Relaxed structures from a DFT study of Au on Sb's site in Sb2Se3 (Pnma)

They can include metastable forms and reference structures, such as a clean host or a free molecule. Learned potentials proposed many of the starting structures, and made any amorphous part.

A periodic cell (AuSb47Se72, charge +4), relaxed in r2SCAN+rVV10:
120
Lattice="0 11.9659 11.609 0 11.9659 -11.609 -12.0115 0 11.609" pbc="T T T"
Se -0.495 11.274 -7.614
Se -0.507 14.891 -7.302
Sb -1.752 12.98 -5.337
Sb -1.86 8.923 -5.192
Sb -6.461 10.97 -3.782
Se -2.524 6.968 -3.502
Se -2.532 10.944 -3.516
Se -2.548 14.895 -3.52
Se -8.593 10.986 -2.151
Sb -0.321 10.919 -1.962
Sb -0.34 14.887 -1.979
Sb -0.216 3.042 -1.87
Sb -0.3 7.008 -1.934
Sb -0.34 18.807 -1.834
Se -5.383 16.91 -1.471
Se -5.397 8.997 -1.421
Se -5.403 12.948 -1.375
Se -1.504 20.847 -0.71
Se -1.488 5.029 -0.6
Se -1.542 8.953 -0.608
Se -1.535 12.884 -0.647
Se -1.585 16.812 -0.583
Sb -7.769 8.945 -0.379
Sb -7.797 12.978 -0.346
Sb -4.282 14.956 0.446
Sb -4.245 6.998 0.509
Sb -4.272 10.988 0.468
Se -11.535 11.913 0.495
Sb -4.231 18.914 0.5
Se -6.673 6.876 1.429
Se -6.587 10.953 1.642
Se -6.621 14.97 1.588
Se -3.333 12.974 2.225
Se -3.485 20.958 2.245
Se -3.489 4.92 2.256
Se -3.465 8.871 2.258
Se -3.481 17.027 2.256
Au -11.749 13.251 2.548
Se -9.48 9.042 3.401
Se -9.511 17.006 3.616
Sb -5.648 8.941 3.845
Sb -5.481 12.968 3.78
Sb -5.647 4.923 3.859
Sb -5.631 16.985 3.901
Sb -5.637 20.972 3.873
Se -8.89 13.026 4.1
Se -0.638 18.968 4.116
Se -0.675 7.009 4.411
Se -0.711 10.924 4.396
Se -0.68 14.904 4.357
Se -4.475 2.919 5.193
Se -4.478 6.892 5.212
Se -4.417 10.868 5.159
Se -4.389 15.061 5.197
Se -4.457 19.016 5.233
Se -4.47 22.966 5.197
Sb -10.284 6.906 5.306
Sb -10.229 10.919 5.321
Sb -10.21 18.963 5.263
Sb -10.248 15.051 5.654
Se -7.545 12.968 6.114
Sb -1.815 8.894 6.188
Sb -1.745 12.887 6.22
Sb -1.759 16.779 6.316
Se -7.607 0.965 6.425
Se -7.594 4.869 6.416
Sb -1.829 5.029 6.391
Se -7.554 8.835 6.402
Se -7.598 20.993 6.424
Se -7.524 17.056 6.454
Se -11.316 5.056 7.189
Se -11.395 8.959 7.182
Se -11.356 12.924 7.297
Se -11.403 16.928 7.332
Sb -6.445 2.93 7.828
Sb -6.383 6.852 7.777
Sb -6.383 19.042 7.815
Sb -6.469 10.779 7.869
Sb -6.437 15.11 7.929
Se -2.584 10.949 8.048
Se -2.555 6.889 8.119
Se -2.422 14.94 8.173
Sb -0.294 10.671 9.236
Se -8.565 6.876 9.348
Se -8.658 10.971 9.29
Se -8.649 14.926 9.313
Se -8.571 19.018 9.392
Se -8.578 2.93 9.454
Se -5.464 9.041 9.851
Se -5.467 16.857 9.904
Se -5.395 12.937 10.045
Se -1.357 12.929 11.018
Sb -7.796 8.936 11.078
Sb -7.748 12.932 11.149
Sb -7.805 16.946 11.13
Sb -7.739 4.997 11.229
Sb -4.282 10.979 12.037
Sb -4.282 14.913 12.075
Se -10.459 6.987 12.235
Se -10.47 10.915 12.212
Se -10.464 14.831 12.214
Se -10.566 18.806 12.28
Se -10.618 2.944 12.62
Se -6.669 7.055 13.005
Se -6.678 10.931 13.009
Se -6.686 14.933 13.033
Sb -11.702 12.886 13.523
Sb -11.688 8.96 13.555
Sb -11.706 16.785 13.576
Sb -11.715 5.091 13.654
Se -3.531 12.938 13.834
Sb -11.792 20.7 13.812
Se -9.508 8.985 15.134
Se -9.504 16.86 15.13
Se -9.547 12.889 15.162
Sb -5.708 12.944 15.472
Sb -10.258 14.92 16.935
Sb -10.283 10.978 16.978
Se -11.393 12.928 18.928
Se -11.471 8.911 18.994

A periodic cell (AuSb47Se72, charge +4), relaxed in r2SCAN+rVV10:
120
Lattice="0 11.9659 11.609 0 11.9659 -11.609 -12.0115 0 11.609" pbc="T T T"
Se -0.507 11.099 -7.656
Se -0.47 14.647 -7.634
Sb -1.83 8.756 -5.369
Sb -1.837 12.866 -5.165
Sb -6.396 10.977 -3.875
Se -2.471 6.934 -3.589
Se -2.555 10.852 -3.516
Se -2.538 14.9 -3.506
Se -8.584 10.995 -2.255
Sb -0.454 2.842 -2.02
Sb -0.325 10.888 -1.973
Sb -0.302 14.844 -1.953
Sb -0.268 6.861 -1.865
Sb -0.225 18.872 -1.824
Se -5.393 9.006 -1.457
Se -5.364 12.961 -1.457
Se -5.366 16.913 -1.457
Se -1.56 4.918 -0.666
Se -1.53 12.875 -0.658
Se -1.538 20.82 -0.66
Se -1.539 8.868 -0.642
Se -1.526 16.872 -0.639
Sb -7.815 8.947 -0.519
Sb -7.815 12.956 -0.495
Sb -4.244 10.954 0.291
Sb -4.218 15.01 0.358
Sb -4.242 18.96 0.512
Sb -4.22 6.999 0.561
Se -10.575 11.139 0.89
Se -6.672 6.933 1.448
Se -6.505 11.034 1.617
Se -6.508 14.866 1.64
Se -3.232 12.944 2.09
Se -3.493 4.942 2.275
Se -3.473 8.927 2.26
Se -3.448 16.968 2.266
Se -3.483 20.965 2.262
Au -11.493 12.871 2.457
Se -9.495 8.81 3.549
Sb -5.436 12.945 3.453
Se -9.463 16.91 3.537
Sb -5.676 4.97 3.842
Sb -5.684 8.972 3.811
Sb -5.657 16.925 3.776
Sb -5.668 20.955 3.807
Se -0.639 6.86 4.286
Se -0.685 10.874 4.263
Se -0.687 14.852 4.272
Se -0.672 18.856 4.29
Se -7.958 12.676 4.358
Se -4.582 11.011 5.13
Se -4.63 14.832 5.139
Se -4.506 2.971 5.202
Se -4.494 6.942 5.198
Se -4.495 18.988 5.189
Se -4.495 22.972 5.172
Sb -10.277 6.754 5.307
Sb -10.238 18.95 5.281
Sb -10.343 10.674 5.376
Sb -10.303 15.038 5.388
Sb -1.741 8.858 6.164
Sb -1.805 12.835 6.181
Sb -1.754 16.813 6.159
Sb -1.79 4.967 6.268
Se -7.612 0.987 6.41
Se -7.589 4.929 6.414
Se -7.538 8.881 6.433
Se -7.596 20.992 6.384
Se -7.52 17.015 6.464
Se -7.753 12.899 6.651
Se -11.358 8.956 7.144
Se -11.313 16.769 7.142
Se -11.406 4.873 7.243
Se -11.403 12.867 7.307
Sb -6.336 6.886 7.74
Sb -6.342 19.028 7.71
Sb -6.413 2.95 7.75
Sb -6.343 10.801 7.86
Se -2.437 6.821 8.021
Se -2.55 10.827 7.997
Se -2.578 14.873 7.994
Sb -6.307 15.162 8.002
Se -8.564 14.939 9.34
Se -8.541 19.024 9.334
Se -8.592 2.963 9.382
Se -8.519 6.91 9.355
Se -8.538 10.913 9.356
Sb -0.426 10.929 9.597
Se -5.417 16.941 9.966
Se -5.374 8.95 10.074
Se -5.391 12.95 10.097
Se -1.644 12.862 10.934
Sb -7.778 5.029 11.12
Sb -7.732 8.967 11.198
Sb -7.767 12.955 11.18
Sb -7.756 16.978 11.182
Sb -4.282 10.993 12.021
Sb -4.271 14.911 12.056
Se -10.481 6.862 12.181
Se -10.49 10.863 12.192
Se -10.49 14.881 12.192
Se -10.479 18.869 12.199
Se -10.567 2.63 12.489
Se -6.69 14.97 13.028
Se -6.65 6.967 13.123
Se -6.678 10.959 13.06
Sb -11.686 8.863 13.524
Sb -11.688 16.874 13.541
Sb -11.659 4.794 13.61
Sb -11.623 12.867 13.593
Sb -11.682 20.954 13.625
Se -3.532 12.973 13.844
Se -9.506 8.915 15.101
Se -9.485 12.871 15.139
Se -9.508 16.82 15.112
Sb -5.699 12.972 15.454
Sb -10.314 14.825 16.949
Sb -10.325 10.861 16.967
Se -11.381 8.89 18.842
Se -11.44 12.862 18.876

A periodic cell (AuSb23Se36, charge +4), relaxed in r2SCAN+rVV10 with forces of up to 0.15 eV/Å left:
60
Lattice="0 0 -11.609 0 -11.9659 0 -12.0115 0 0" pbc="T T T"
Sb -4.309 -8.957 -11.233
Sb -4.288 -0.89 -11.212
Sb -4.163 -4.912 -11.074
Se -10.495 -5.068 -10.961
Se -10.838 -0.766 -10.711
Se -10.643 -9.313 -10.629
Se -6.643 -4.925 -10.279
Se -6.659 -8.882 -10.105
Se -6.64 -0.951 -10.096
Se -3.346 -10.902 -9.496
Sb -11.713 -7.099 -9.539
Sb -11.774 -2.996 -9.527
Se -3.432 -6.888 -9.394
Se -3.428 -2.968 -9.389
Au -11.637 -11.012 -9.071
Se -9.539 -3.044 -8.072
Se -9.492 -7.005 -8.046
Sb -5.474 -10.901 -7.842
Sb -5.57 -6.945 -7.758
Sb -5.601 -2.894 -7.763
Se -8.915 -11.049 -7.505
Se -0.479 -9.204 -7.475
Se -0.516 -0.839 -7.51
Se -0.704 -5.049 -7.271
Se -4.347 -8.883 -6.468
Se -4.341 -0.958 -6.494
Se -4.462 -4.884 -6.389
Sb -10.302 -5.044 -6.289
Sb -10.199 -8.931 -6.142
Sb -10.259 -1.166 -6.138
Se -7.496 -10.972 -5.516
Sb -1.726 -11.011 -5.311
Sb -1.723 -6.957 -5.217
Se -7.531 -6.946 -5.206
Sb -1.825 -3.182 -5.246
Se -7.537 -2.958 -5.24
Se -11.35 -11.035 -4.28
Se -11.313 -7.03 -4.306
Se -11.403 -3.052 -4.319
Sb -6.335 -4.948 -3.882
Sb -6.498 -1.042 -3.752
Sb -6.494 -8.827 -3.656
Se -2.52 -1.051 -3.55
Se -2.462 -9.034 -3.504
Se -2.472 -5.071 -3.48
Se -8.575 -4.919 -2.302
Se -8.677 -0.893 -2.264
Se -8.696 -8.986 -2.228
Sb -0.302 -1.056 -2.094
Sb -0.289 -9.062 -1.919
Se -5.475 -7.038 -1.73
Sb -0.099 -5.058 -1.707
Se -5.46 -2.84 -1.72
Se -5.448 -10.915 -1.445
Se -1.58 -11.063 -0.777
Se -1.47 -3.048 -0.678
Se -1.513 -7.029 -0.633
Sb -7.791 -6.878 -0.476
Sb -7.783 -2.958 -0.518
Sb -7.825 -10.936 -0.347

A periodic cell (AuSb23Se36, charge -2), relaxed in r2SCAN+rVV10 with forces of up to 0.19 eV/Å left:
60
Lattice="0 0 -11.609 0 -11.9659 0 -12.0115 0 0" pbc="T T T"
Sb -4.327 -4.973 -11.254
Sb -4.221 -8.938 -11.185
Se -10.24 -8.628 -11.178
Se -10.29 -1.359 -11.19
Sb -4.235 -0.994 -11.177
Se -10.5 -5.007 -10.933
Se -6.635 -8.961 -10.16
Se -6.644 -1.005 -10.158
Au -11.476 -10.863 -10.096
Se -6.647 -4.978 -10.075
Sb -11.67 -2.964 -9.754
Sb -11.658 -7.033 -9.745
Se -3.474 -10.964 -9.365
Se -3.467 -6.975 -9.382
Se -3.458 -2.972 -9.383
Se -9.8 -10.967 -8.225
Se -9.563 -6.967 -8
Se -9.569 -2.994 -8.03
Sb -5.654 -10.93 -7.822
Sb -5.631 -6.924 -7.806
Sb -5.621 -2.975 -7.815
Se -0.755 -8.959 -7.2
Se -0.757 -0.999 -7.179
Se -0.723 -4.964 -7.15
Se -4.461 -8.949 -6.448
Se -4.44 -4.949 -6.444
Sb -10.333 -0.929 -6.351
Se -4.468 -0.935 -6.447
Sb -10.337 -9.056 -6.328
Sb -10.316 -4.998 -6.211
Sb -1.751 -7.008 -5.347
Sb -1.752 -2.902 -5.292
Se -7.541 -11.005 -5.201
Sb -1.774 -10.946 -5.241
Se -7.52 -7.019 -5.187
Se -7.509 -3.023 -5.191
Se -11.377 -10.958 -4.26
Se -11.395 -6.986 -4.251
Se -11.401 -2.973 -4.19
Sb -6.32 -8.999 -3.88
Sb -6.307 -1.04 -3.877
Sb -6.399 -5.013 -3.733
Se -2.544 -4.979 -3.481
Se -2.511 -9.001 -3.409
Se -2.5 -0.914 -3.386
Se -8.489 -8.971 -2.291
Se -8.628 -4.992 -2.283
Se -8.492 -0.995 -2.297
Sb -0.366 -4.972 -2.048
Sb -0.277 -8.927 -1.917
Sb -0.228 -1.011 -1.907
Se -5.337 -3.008 -1.557
Se -5.346 -10.967 -1.517
Se -5.308 -6.964 -1.54
Se -1.523 -6.98 -0.569
Se -1.507 -2.954 -0.605
Sb -7.717 -10.966 -0.461
Sb -7.798 -7.027 -0.461
Sb -7.819 -2.94 -0.477
Se -1.238 -10.941 -0.305

A periodic cell (AuSb47Se72, charge -2), relaxed in r2SCAN+rVV10:
120
Lattice="0 11.9659 11.609 0 11.9659 -11.609 -12.0115 0 11.609" pbc="T T T"
Se -0.749 10.961 -7.263
Se -0.741 14.984 -7.266
Sb -1.753 9.062 -5.414
Sb -1.769 12.977 -5.392
Sb -6.289 10.94 -3.818
Se -2.565 6.988 -3.491
Se -2.554 10.995 -3.534
Se -2.551 14.963 -3.537
Se -8.481 10.973 -2.262
Sb -0.39 7.055 -2.006
Sb -0.396 10.999 -2
Sb -0.4 14.933 -1.996
Sb -0.391 18.882 -2.001
Sb -0.258 3.055 -1.825
Se -5.322 8.967 -1.511
Se -5.374 12.974 -1.471
Se -5.323 16.981 -1.509
Se -1.539 5.037 -0.566
Se -1.54 9.028 -0.576
Se -1.552 12.975 -0.577
Se -1.54 16.919 -0.57
Se -1.536 20.911 -0.573
Sb -7.797 9.036 -0.437
Sb -7.749 12.971 -0.408
Sb -4.293 7.024 0.433
Se -10.316 10.58 0.431
Sb -4.275 10.97 0.427
Sb -4.277 14.988 0.423
Sb -4.298 18.932 0.431
Se -6.648 6.981 1.54
Se -6.675 10.977 1.475
Se -6.677 14.967 1.475
Au -11.559 12.98 1.61
Se -3.473 5.012 2.278
Se -3.507 9.004 2.26
Se -3.503 12.976 2.254
Se -3.506 16.948 2.259
Se -3.472 20.942 2.276
Se -9.788 12.971 3.37
Se -9.522 8.972 3.576
Se -9.518 16.981 3.587
Sb -5.653 5.038 3.813
Sb -5.65 20.93 3.808
Sb -5.655 9.002 3.863
Sb -5.642 12.981 3.851
Sb -5.648 16.962 3.869
Se -0.682 7.034 4.426
Se -0.636 10.999 4.428
Se -0.637 14.948 4.428
Se -0.69 18.918 4.431
Se -4.483 3.023 5.186
Se -4.463 7.03 5.197
Sb -10.321 11.042 5.234
Se -4.465 11.002 5.216
Sb -10.315 14.914 5.24
Se -4.461 14.956 5.217
Se -4.462 18.937 5.199
Se -4.483 22.943 5.183
Sb -10.304 7.026 5.426
Sb -10.301 18.928 5.43
Sb -1.745 4.921 6.182
Sb -1.751 8.978 6.395
Se -7.602 12.97 6.433
Sb -1.755 16.974 6.38
Se -7.492 0.999 6.482
Se -7.513 4.999 6.471
Se -7.547 8.98 6.454
Sb -1.752 12.974 6.474
Se -7.541 16.941 6.458
Se -7.511 20.928 6.467
Se -11.421 12.973 7.31
Se -11.411 16.941 7.33
Se -11.376 5.005 7.422
Se -11.426 9.006 7.351
Sb -6.287 3.013 7.793
Sb -6.398 10.982 7.792
Sb -6.388 14.941 7.804
Sb -6.368 6.989 7.863
Sb -6.369 18.931 7.861
Se -2.564 6.991 8.116
Se -2.519 11.02 8.245
Se -2.522 14.929 8.245
Se -8.479 3.003 9.347
Se -8.567 7.022 9.369
Se -8.553 10.983 9.395
Se -8.544 14.956 9.399
Se -8.563 18.919 9.373
Sb -0.245 10.914 9.785
Se -5.374 8.989 10.14
Se -5.357 12.971 10.149
Se -5.372 16.96 10.142
Sb -7.803 4.935 11.175
Sb -7.755 8.963 11.195
Sb -7.736 12.964 11.188
Sb -7.751 16.97 11.2
Se -1.239 12.97 11.361
Se -10.31 3.396 12.038
Sb -4.243 10.985 12.117
Sb -4.238 14.974 12.115
Se -10.456 7.144 12.28
Se -10.452 11.019 12.317
Se -10.446 14.929 12.322
Se -10.46 18.804 12.278
Se -6.651 7.001 13.153
Se -6.633 10.975 13.156
Se -6.63 14.969 13.153
Sb -11.624 5.081 13.457
Sb -11.636 20.872 13.459
Sb -11.652 9.07 13.663
Sb -11.645 12.977 13.706
Sb -11.657 16.885 13.659
Se -3.486 12.979 13.914
Se -9.5 8.993 15.257
Se -9.481 12.974 15.27
Se -9.508 16.965 15.262
Sb -5.674 12.987 15.446
Sb -10.28 10.985 17.074
Sb -10.283 14.965 17.078
Se -11.37 8.983 19.041
Se -11.337 12.976 19.032

A periodic cell (AuSb23Se36, charge -2), relaxed in r2SCAN+rVV10 with forces of up to 0.29 eV/Å left:
60
Lattice="0 0 -11.609 0 -11.9659 0 -12.0115 0 0" pbc="T T T"
Sb -4.225 -8.937 -11.174
Se -10.262 -8.656 -11.158
Sb -4.32 -4.97 -11.242
Se -10.317 -1.35 -11.168
Sb -4.237 -0.989 -11.167
Se -10.506 -5.017 -10.93
Au -11.458 -10.904 -10.102
Se -6.634 -8.968 -10.14
Se -6.643 -4.976 -10.068
Se -6.646 -1 -10.14
Sb -11.688 -2.981 -9.752
Sb -11.669 -7.047 -9.746
Se -3.486 -10.96 -9.353
Se -3.471 -6.978 -9.364
Se -3.469 -2.966 -9.366
Se -9.747 -10.985 -8.193
Se -9.562 -6.98 -7.995
Se -9.576 -3.015 -8.021
Sb -5.661 -10.93 -7.802
Sb -5.638 -6.922 -7.801
Sb -5.631 -2.973 -7.805
Se -0.74 -8.995 -7.212
Se -0.743 -0.997 -7.192
Se -0.729 -4.986 -7.149
Se -4.469 -8.945 -6.439
Se -4.457 -4.949 -6.434
Sb -10.316 -0.95 -6.356
Se -4.477 -0.945 -6.429
Sb -10.321 -9.074 -6.336
Sb -10.326 -5.02 -6.201
Sb -1.763 -10.969 -5.251
Sb -1.74 -7.029 -5.348
Sb -1.751 -2.928 -5.303
Se -7.55 -11.002 -5.192
Se -7.533 -7.021 -5.176
Se -7.53 -3.014 -5.178
Se -11.38 -10.975 -4.247
Se -11.397 -7.012 -4.236
Se -11.409 -2.982 -4.195
Sb -6.327 -9.003 -3.872
Sb -6.321 -1.033 -3.867
Sb -6.41 -5.013 -3.739
Se -2.56 -4.995 -3.498
Se -2.525 -9.02 -3.417
Se -2.515 -0.938 -3.405
Se -8.492 -8.972 -2.277
Se -8.62 -4.995 -2.267
Se -8.502 -0.994 -2.283
Sb -0.375 -4.983 -2.065
Sb -0.301 -8.954 -1.925
Sb -0.256 -1.016 -1.912
Se -5.353 -10.962 -1.497
Se -5.32 -6.959 -1.526
Se -5.341 -3.008 -1.537
Se -1.525 -6.982 -0.576
Se -1.523 -2.98 -0.605
Sb -7.81 -2.939 -0.464
Sb -7.726 -10.968 -0.445
Sb -7.794 -7.03 -0.448
Se -1.279 -10.965 -0.312

A periodic cell (AuSb23Se36, charge -2), relaxed in r2SCAN+rVV10 with forces of up to 0.11 eV/Å left:
60
Lattice="0 0 -11.609 0 -11.9659 0 -12.0115 0 0" pbc="T T T"
Sb -4.229 -8.959 -11.173
Se -10.3 -8.608 -11.16
Sb -4.321 -4.983 -11.216
Se -10.36 -1.383 -11.17
Sb -4.246 -0.993 -11.169
Se -10.539 -5.021 -10.911
Au -11.102 -10.935 -10.345
Se -6.646 -8.97 -10.141
Se -6.662 -4.987 -10.068
Se -6.654 -1.008 -10.133
Sb -11.713 -7.027 -9.697
Sb -11.732 -2.995 -9.714
Se -3.485 -6.983 -9.353
Se -3.481 -2.977 -9.357
Se -3.498 -10.967 -9.349
Se -9.72 -10.979 -8.157
Se -9.592 -6.976 -7.985
Se -9.606 -3.008 -8.018
Sb -5.691 -10.934 -7.816
Sb -5.654 -6.931 -7.791
Sb -5.649 -2.977 -7.8
Se -0.751 -8.992 -7.198
Se -0.753 -0.986 -7.175
Se -0.745 -4.976 -7.146
Se -4.491 -8.953 -6.432
Se -4.473 -4.952 -6.423
Se -4.499 -0.943 -6.434
Sb -10.334 -9.07 -6.307
Sb -10.323 -0.941 -6.335
Sb -10.35 -5.012 -6.182
Sb -1.782 -10.952 -5.261
Sb -1.769 -7.022 -5.342
Sb -1.778 -2.913 -5.294
Se -7.553 -11.009 -5.176
Se -7.542 -7.025 -5.166
Se -7.544 -3.028 -5.175
Se -11.405 -10.969 -4.232
Se -11.425 -6.992 -4.229
Se -11.436 -2.989 -4.183
Sb -6.332 -9.008 -3.858
Sb -6.335 -1.046 -3.864
Sb -6.409 -5.018 -3.745
Se -2.576 -4.99 -3.489
Se -2.556 -9.002 -3.42
Se -2.539 -0.93 -3.407
Se -8.503 -8.978 -2.265
Se -8.623 -4.995 -2.26
Se -8.514 -1.004 -2.27
Sb -0.404 -4.98 -2.031
Sb -0.34 -8.947 -1.923
Sb -0.295 -1.012 -1.919
Se -5.342 -10.971 -1.499
Se -5.325 -6.961 -1.518
Se -5.35 -3.015 -1.525
Se -1.57 -6.983 -0.563
Se -1.559 -2.971 -0.592
Sb -7.804 -2.96 -0.46
Sb -7.728 -10.971 -0.448
Sb -7.781 -7.02 -0.446
Se -1.265 -10.961 -0.328

A periodic cell (AuSb47Se72, charge -1, atomic moments summing to 0.7 μB), relaxed in r2SCAN+rVV10:
120
Lattice="0 11.9659 11.609 0 11.9659 -11.609 -12.0115 0 11.609" pbc="T T T"
Se -0.711 10.973 -7.342
Se -0.707 14.944 -7.343
Sb -1.736 9.051 -5.463
Sb -1.748 12.962 -5.441
Sb -6.331 10.947 -3.823
Se -2.546 10.983 -3.594
Se -2.546 14.941 -3.591
Se -2.557 7.021 -3.541
Se -8.509 10.962 -2.246
Sb -0.405 7.061 -2.012
Sb -0.407 10.995 -2.031
Sb -0.403 14.91 -2.034
Sb -0.4 18.849 -2.007
Sb -0.267 3.078 -1.904
Se -5.346 8.968 -1.498
Se -5.38 12.967 -1.477
Se -5.351 16.964 -1.498
Se -1.55 5.065 -0.598
Se -1.56 9.037 -0.603
Se -1.565 12.963 -0.622
Se -1.557 16.884 -0.602
Se -1.543 20.858 -0.606
Sb -7.753 8.998 -0.43
Sb -7.754 12.962 -0.427
Sb -4.278 7.008 0.44
Sb -4.274 10.974 0.448
Sb -4.279 14.976 0.446
Sb -4.279 18.94 0.436
Se -10.414 10.619 0.529
Au -11.19 12.961 1.36
Se -6.648 6.982 1.52
Se -6.673 10.969 1.488
Se -6.678 14.959 1.491
Se -3.48 5.003 2.266
Se -3.494 8.996 2.265
Se -3.503 12.97 2.261
Se -3.494 16.944 2.263
Se -3.484 20.935 2.264
Se -9.609 12.958 3.356
Se -9.54 8.927 3.556
Se -9.535 16.993 3.56
Sb -5.655 5.019 3.819
Sb -5.658 20.935 3.815
Sb -5.651 8.998 3.854
Sb -5.656 12.977 3.857
Sb -5.651 16.954 3.852
Se -0.679 7.042 4.409
Se -0.65 10.983 4.412
Se -0.644 14.936 4.414
Se -0.679 18.881 4.405
Se -4.489 3.01 5.179
Se -4.469 7.012 5.192
Sb -10.298 11.019 5.198
Se -4.468 10.994 5.215
Sb -10.301 14.904 5.206
Se -4.465 14.956 5.213
Se -4.468 18.94 5.189
Se -4.487 22.938 5.178
Sb -10.295 7.013 5.422
Sb -10.292 18.912 5.419
Sb -1.73 4.901 6.142
Sb -1.758 8.947 6.359
Se -7.552 8.969 6.437
Se -7.578 12.961 6.426
Sb -1.751 12.965 6.446
Se -7.552 16.936 6.439
Sb -1.754 16.973 6.352
Se -7.523 0.989 6.459
Se -7.531 4.988 6.454
Se -7.532 20.922 6.451
Se -11.394 9.02 7.278
Se -11.405 12.958 7.267
Se -11.385 16.898 7.263
Se -11.383 5.003 7.408
Sb -6.333 2.99 7.786
Sb -6.366 6.983 7.822
Sb -6.381 10.969 7.781
Sb -6.374 14.94 7.787
Sb -6.369 18.922 7.817
Se -2.554 6.928 8.068
Se -2.53 11.004 8.234
Se -2.527 14.926 8.232
Se -8.512 2.999 9.361
Se -8.547 6.998 9.366
Se -8.539 10.974 9.374
Se -8.534 14.954 9.377
Se -8.544 18.924 9.369
Sb -0.266 10.872 9.695
Se -5.357 8.978 10.126
Se -5.349 12.966 10.115
Se -5.357 16.956 10.13
Sb -7.761 4.958 11.18
Sb -7.742 8.96 11.171
Sb -7.73 12.961 11.166
Sb -7.742 16.958 11.176
Se -1.143 12.961 11.293
Se -10.408 3.336 12.14
Sb -4.236 10.977 12.082
Sb -4.235 14.972 12.081
Se -10.47 7.096 12.261
Se -10.45 11.007 12.282
Se -10.446 14.91 12.282
Se -10.466 18.82 12.265
Se -6.649 6.985 13.128
Se -6.62 10.968 13.126
Se -6.618 14.962 13.126
Sb -11.702 5.11 13.517
Sb -11.706 20.818 13.514
Sb -11.646 9.06 13.633
Sb -11.644 16.866 13.633
Sb -11.646 12.965 13.67
Se -3.466 12.97 13.884
Se -9.498 8.988 15.23
Se -9.492 12.963 15.248
Se -9.499 16.94 15.235
Sb -5.655 12.976 15.407
Sb -10.285 10.966 17.04
Sb -10.279 14.962 17.045
Se -11.384 8.955 19.016
Se -11.353 12.964 19.038

A periodic cell (AuSb23Se36, charge -1, atomic moments summing to 0.7 μB), relaxed in r2SCAN+rVV10 with forces of up to 0.15 eV/Å left:
60
Lattice="0 0 -11.609 0 -11.9659 0 -12.0115 0 0" pbc="T T T"
Sb -4.24 -8.95 -11.159
Sb -4.274 -4.961 -11.156
Se -10.434 -1.372 -11.175
Sb -4.244 -0.966 -11.165
Se -10.384 -8.65 -11.136
Se -10.563 -5.019 -10.862
Au -10.411 -11 -10.396
Se -6.644 -8.967 -10.117
Se -6.638 -4.98 -10.057
Se -6.643 -0.989 -10.123
Sb -11.752 -7.02 -9.599
Sb -11.761 -3.011 -9.608
Se -3.479 -10.954 -9.348
Se -3.467 -6.972 -9.328
Se -3.465 -2.968 -9.336
Se -9.478 -10.973 -8.001
Se -9.574 -7.014 -7.998
Se -9.578 -2.973 -8.027
Sb -5.673 -10.927 -7.809
Sb -5.647 -6.928 -7.784
Sb -5.637 -2.963 -7.777
Se -0.703 -9.038 -7.236
Se -0.698 -4.981 -7.231
Se -0.701 -0.943 -7.221
Se -4.486 -8.947 -6.422
Se -4.476 -4.944 -6.405
Se -4.483 -0.939 -6.418
Sb -10.309 -0.981 -6.272
Sb -10.324 -9.01 -6.247
Sb -10.334 -5.001 -6.19
Sb -1.759 -7.04 -5.377
Sb -1.764 -2.92 -5.353
Sb -1.772 -10.961 -5.304
Se -7.546 -7.025 -5.166
Se -7.545 -3.011 -5.171
Se -7.525 -11.008 -5.146
Se -11.394 -6.984 -4.293
Se -11.409 -2.999 -4.254
Se -11.412 -10.977 -4.22
Sb -6.329 -8.999 -3.827
Sb -6.413 -5.014 -3.773
Sb -6.321 -1.038 -3.833
Se -2.552 -8.964 -3.493
Se -2.542 -4.992 -3.541
Se -2.549 -0.987 -3.48
Se -8.508 -8.97 -2.245
Se -8.603 -4.985 -2.244
Se -8.502 -1.006 -2.241
Sb -0.42 -4.986 -2.001
Sb -0.384 -8.981 -1.915
Sb -0.354 -0.996 -1.937
Se -5.298 -10.961 -1.503
Se -5.329 -6.955 -1.502
Se -5.333 -3.01 -1.501
Se -1.584 -6.973 -0.568
Se -1.573 -2.992 -0.59
Sb -7.709 -10.976 -0.454
Se -1.379 -10.972 -0.459
Sb -7.739 -6.999 -0.445
Sb -7.744 -2.98 -0.443

A periodic cell (AuSb23Se36, charge +3, net moment 1 μB), relaxed in HSE06:
60
Lattice="0 0 -11.609 0 -11.9659 0 -12.0115 0 0" pbc="T T T"
Sb -4.328 -8.995 -11.26
Sb -4.316 -0.895 -11.262
Sb -4.194 -4.941 -11.096
Se -10.506 -5.042 -10.962
Se -10.828 -0.75 -10.711
Se -10.678 -9.287 -10.646
Se -6.653 -4.958 -10.32
Se -6.648 -8.911 -10.157
Se -6.631 -0.99 -10.155
Se -3.41 -10.925 -9.535
Sb -11.69 -7.098 -9.535
Sb -11.737 -2.957 -9.532
Se -3.474 -6.903 -9.443
Se -3.464 -2.999 -9.443
Au -11.627 -10.993 -9.083
Se -9.519 -6.978 -8.018
Se -9.553 -3.049 -8.045
Sb -5.489 -10.916 -7.849
Sb -5.56 -6.945 -7.784
Sb -5.568 -2.917 -7.794
Se -8.86 -11.004 -7.46
Se -0.438 -9.209 -7.49
Se -0.461 -0.811 -7.522
Se -0.691 -5.014 -7.23
Se -4.362 -8.9 -6.51
Se -4.348 -0.973 -6.534
Se -4.468 -4.917 -6.424
Sb -10.298 -5.035 -6.266
Sb -10.205 -8.93 -6.131
Sb -10.241 -1.138 -6.144
Se -7.485 -10.988 -5.515
Sb -1.744 -10.975 -5.278
Sb -1.757 -6.871 -5.279
Se -7.542 -6.953 -5.205
Sb -1.811 -3.117 -5.248
Se -7.543 -3.001 -5.225
Se -11.377 -7.026 -4.351
Se -11.371 -11.003 -4.308
Se -11.418 -2.991 -4.34
Sb -6.4 -4.974 -3.856
Sb -6.55 -1.117 -3.705
Sb -6.54 -8.811 -3.648
Se -2.472 -9.006 -3.534
Se -2.453 -5.01 -3.517
Se -2.512 -0.999 -3.54
Se -8.577 -4.953 -2.288
Se -8.699 -9.013 -2.217
Se -8.688 -0.914 -2.233
Sb -0.316 -1.02 -2.069
Sb -0.316 -8.985 -1.997
Se -5.522 -7.067 -1.731
Sb -0.119 -5.007 -1.706
Se -5.518 -2.852 -1.72
Se -5.464 -10.939 -1.446
Se -1.551 -10.992 -0.781
Se -1.506 -6.985 -0.67
Se -1.472 -3.006 -0.682
Sb -7.81 -6.91 -0.483
Sb -7.809 -2.99 -0.499
Sb -7.814 -10.945 -0.338
